{"compound": "Al2 In1 O6 Sc1", "space_group": "#146", "system": "neutral In vacancy, periodic cell with 40 atoms", "method": "GGA-PBEsol", "mean outward shift of the defect site's first shell of neighbours [Å]": 0.131, "largest shift of a host atom [Å]": 0.179}
{"compound": "Ga4Te2SeS", "system": "sheet", "method": "HSE", "remark": "doubtful", "ionization potential [eV]": 5.29}
{"compound": "L12 ScAl3", "space_group": "#221", "method": "LDA", "density of states within about 0.4 eV of the Fermi level [states/eV per atom]": 0.314}
{"compound": "bromargyrite (AgBr)", "method": "GGA-PBE", "volume [Å³ per atom]": 24.9, "experiment": "volume = 24.07 Å³/atom (diffraction)"}
{"compound": "ordered LiAl0.25Ga0.75C", "space_group": "#215", "method": "PET-OMAD-S (machine-learned potential)", "shear modulus (Hill average) [GPa]": 120.2, "Young's modulus (Hill average) [GPa]": 275.9, "highest zone-centre vibration of the computed cell [cm⁻¹]": 616.2, "energy of mixing from LiGaC and LiAlC in the F-43m structure [meV/atom]": 0.209, "Poisson's ratio (Hill average)": 0.148, "longitudinal speed of sound in a polycrystal [km/s]": 8.196}
{"compound": "beta-Nb2N", "space_group": "P-31m", "system": "neutral N vacancy (site 2 of 2), 27-atom cell, N-rich", "method": "MACE-MPA-0 (machine-learned potential)", "formation energy [eV]": 3.29}
{"compound": "WMoSTe3", "space_group": "Imm2", "method": "LDA", "theoretical band gap [eV]": 0.35}
{"compound": "Cu3 Sb1 Se4(100) surface", "space_group": "#121", "system": "5.6 Å slab", "method": "r²SCAN", "work function [eV]": 5.34}
{"compound": "Al7 As5 P2", "space_group": "#160", "system": "S-on-As substitution (site 4 of 5), substituted fraction x = 1/15", "method": "r²SCAN", "substitution energy [eV]": 0.45}
{"compound": "Ba4 O12 Sn1 Ti2 Zr1", "space_group": "#25", "method": "r²SCAN", "remark": "doubtful: it includes the strain energy of another functional's geometry", "formation energy [eV per atom]": -3.24}
{"compound": "ordered Ga1.5Al0.5NP(010) surface", "space_group": "#8", "system": "3.5 Å slab", "method": "r²SCAN", "ionization potential [eV]": 6.00}
{"compound": "ordered Cs1.5K4.5InAs3", "space_group": "#6", "method": "r2SCAN+D3(BJ)-ATM", "hole mass (harmonic mean over directions) [m_e]": 2.184}
{"compound": "LiC", "space_group": "Immm", "system": "(010) surface, 9.6 Å film", "method": "GGA-PBEsol", "surface energy [J/m²]": 0.92}
{"compound": "Pb3 Se4 Sn1", "space_group": "#221", "method": "PET-OMAD-S (machine-learned potential)", "formation energy [eV per atom]": -0.51}
{"compound": "NbSSe", "space_group": "P-3m1", "system": "sheet, 4 layers", "method": "PBE+D3(BJ)", "mean distance to the nearest neighbour [Å]": 2.505, "height between the outermost atoms [Å]": 21.47, "mean spacing of the layers [Å]": 6.051}
{"compound": "ordered Ga0.5In0.5As0.5Sb0.5(11-20) surface", "space_group": "#156", "system": "8.7 Å slab", "method": "revPBE", "remark": "doubtful: it includes the strain energy of another functional's geometry", "surface energy [J/m²]": 0.29}
{"compound": "Sr2CuO3", "space_group": "Immm", "system": "(010) surface, 5.9 Å film", "method": "GGA-PBE", "theoretical band gap [eV]": 0.00, "experiment": "bulk Sr2CuO3 (single-chain cuprate, Immm): band gap = 1.5 eV"}
{"compound": "Cd1 Hg4 Se6 Zn1(010) surface", "space_group": "#8", "system": "6.4 Å slab", "method": "GGA-PBEsol", "theoretical band gap [eV]": 0.99}
{"compound": "CoB", "space_group": "Pnma", "system": "(001) surface, 3.9 Å film", "method": "r²SCAN", "work function [eV]": 5.30}
{"compound": "Bi1 Sb1 Sn1 Te4", "space_group": "#160", "system": "ultrathin sheet, 2-layer slab", "method": "r2SCAN+rVV10", "remark": "doubtful", "ionization potential [eV]": 4.84}
{"compound": "ordered Ga0.5In0.5Sb", "space_group": "#156", "method": "LDA", "lattice constant a [Å]": 4.410, "lattice constant c [Å]": 7.293}
{"compound": "Ba1 Mg1 O6 Sr1 W1", "space_group": "#216", "method": "GGA-PBE", "lattice constant a [Å]": 8.103}
{"compound": "chalcopyrite BeSnAs2(110) surface", "space_group": "#122", "system": "11.9 Å slab", "method": "RPBE", "electron affinity [eV]": 4.25}
{"compound": "Al1 B1 N2(010) surface", "space_group": "#8", "system": "4.0 Å slab", "method": "GGA-PBEsol", "ionization potential [eV]": 4.81}
{"compound": "Hf1 O4 Zn2", "space_group": "#227", "method": "GGA-PBEsol", "formation energy [eV per atom]": -2.24}
{"compound": "ordered MoS0.5Se1.5", "space_group": "#156", "system": "Cl-on-S substitution, substituted fraction x = 1/4", "method": "r²SCAN", "theoretical widest gap near the Fermi level [eV]": 0.614, "theoretical gap between filled and empty levels [eV]": 0.000}
{"compound": "beta-PtAl(110) surface", "system": "15.3 Å slab", "method": "optB88-vdW", "work function [eV]": 4.94}
{"compound": "BGaAlSb3", "space_group": "P3m1", "method": "GGA-PBEsol", "density of states within about 0.2 eV of the Fermi level [states/eV per atom]": 0.043}
{"compound": "In1 Li2 O4 Sc1(100) surface", "space_group": "#119", "system": "10.6 Å slab", "method": "HSE", "ionization potential [eV]": 6.07}
{"compound": "α-Ti(10-10) surface", "space_group": "#194", "system": "20.1 Å slab", "method": "CHGNet 0.3.0 (machine-learned potential)", "surface energy [J/m²]": 0.68, "experiment": "Ti (P63/mmc): mean surface energy = 1.7 J/m²"}
{"compound": "Cl4 Ga1 Li1", "space_group": "#12", "system": "ultrathin sheet, 3-layer slab", "method": "PBE+D3(BJ)", "electron affinity [eV]": 4.49}
{"compound": "Cd1 Cr1 Te2", "space_group": "#160", "method": "MACE-MPA-0 (machine-learned potential)", "formation energy [eV per atom]": -0.17}